DFT results

Hf$_4$CN (Cmmm, no. 65) was studied in GGA-PBE, where its a-axis length equals 7.610 angstrom, its lattice parameter b equals 7.625 angstrom, its lattice constant c equals 3.308 angstrom, its crystallographic density D$_x$ equals 12.80 g/cm3, its mean nearest-neighbour distance equals 2.256 angstrom and its smallest interatomic separation equals 2.255 angstrom.
Within revPBE, a slab model of the (110) surface of scandium(III) nitride (approx. thickness 10 Å, Ta instead of the outermost Sc) is found to have an electronic DOS in a window of about ±0.2 eV centered on the Fermi energy of 0.473 states/eV per atom.
MgZn$_4$O$_5$ (C2/m, no. 12) was studied in HSEsol, where its computed smallest valence-to-conduction band gap at the same k-point equals 3.531 eV. Experimentally, Zn0.8Mg0.2O (alloy, Fm-3m) has a smallest direct gap of 4.73 eV (film, abstract says band gap).
A (11$\bar{2}$0) slab of titanium monosulphide (P$\bar{6}$m2, no. 187) (d$_{slab}$ = 11.3 Å) was studied in r²SCAN, where its electronic DOS in a window of about ±0.2 eV centered on the Fermi energy equals 0.560 states/eV per atom.
A (100) slab of TaAsP (C2/m, no. 12) (d$_{slab}$ = 4.0 Å) was studied in r²SCAN (remark: doubtful: it includes the strain energy of another functional's geometry), where its surface formation energy equals 1.13 J m⁻².
Within GGA-PBE, a neutral Si interstitial (Si$_{i}$) in TaSiC$_2$ (P6$_3$mc, no. 186) (32-atom supercell, referenced to the pure elements) (remark: doubtful: it includes the strain energy of another functional's geometry) is found to have a defect formation energy of 2.66 eV.
AgO$_4$I (I$\bar{4}$2m, no. 121) was studied in GGA-PBE, where its a-axis length equals 5.209 angstrom, its lattice constant c equals 7.576 angstrom, its crystallographic density D$_x$ equals 4.828 g/cm3, its mean nearest-neighbour distance equals 1.911 angstrom and its smallest interatomic separation equals 1.811 angstrom. In the lab, AgO4I (I41/a) shows a density of 5.57 g/cm³.
ScVTe$_{10}$ (Amm2, no. 38) was studied in PBE+D3(BJ), where its ΔE$_f$ equals -0.28 eV atom⁻¹.
Within GGA-PBEsol, a neutral missing In atom (VIn) in L12 Mg$_3$In (cell size N$_{atoms}$ = 32) is found to have an electronic DOS in a window of about ±0.4 eV centered on the Fermi energy of 0.421 states/eV per atom.
AgAuSSe (R3m, no. 160) was studied in LDA, where its electronic DOS in a window of about ±0.2 eV centered on the Fermi energy equals 0.770 states/eV per atom and its mean magnitude of the group velocity on the Fermi surface equals 4.897 10⁵ m/s.
Within LDA, Mo incorporated on the Ta sublattice (MoTa) in Ba$_2$RuTaO$_6$ (Fm$\bar{3}$m, no. 225) (sublattice concentration 1/4) is found to have an electronic DOS in a window of about ±0.4 eV centered on the Fermi energy of 0.315 states/eV per atom, a total spin magnetic moment of the cell of 0.002 μ_B and a highest spin magnetic moment among all atomic sites of 0.003 μ_B.
A (100) slab of MnP-type zirconium monotelluride (d$_{slab}$ = 14.8 Å) was studied in GGA-PBE, where its mean nearest-neighbour distance equals 2.915 angstrom, its extent of the slab's atomic coordinates along the surface normal equals 14.31 angstrom and its smallest interatomic separation equals 2.867 angstrom.
TlBiSeTe (R3m, no. 160) was studied in GGA-PBEsol, where its volume per atom equals 31.2 Å³ per atom.
Within GGA-PBE, a (001) slab of cubic nickel diarsenide (d$_{slab}$ = 8.7 Å) is found to have a mean nearest-neighbour distance of 2.332 angstrom, an extent of the slab's atomic coordinates along the surface normal of 6.795 angstrom and a smallest interatomic separation of 2.317 angstrom.
A (110) slab of ZB gallium monoarsenide (d$_{slab}$ = 16.3 Å) was studied in HSE06@PBE, where its computed electronic band gap equals 1.35 eV. Measurements on bulk GaAs (zincblende, F-43m) find a band gap of 1.43 eV.
A two-dimensional crystal of NbWTe₄ (Cm) (1 monolayer) was studied in PBE+D3(BJ), where its workfunction equals 4.91 eV.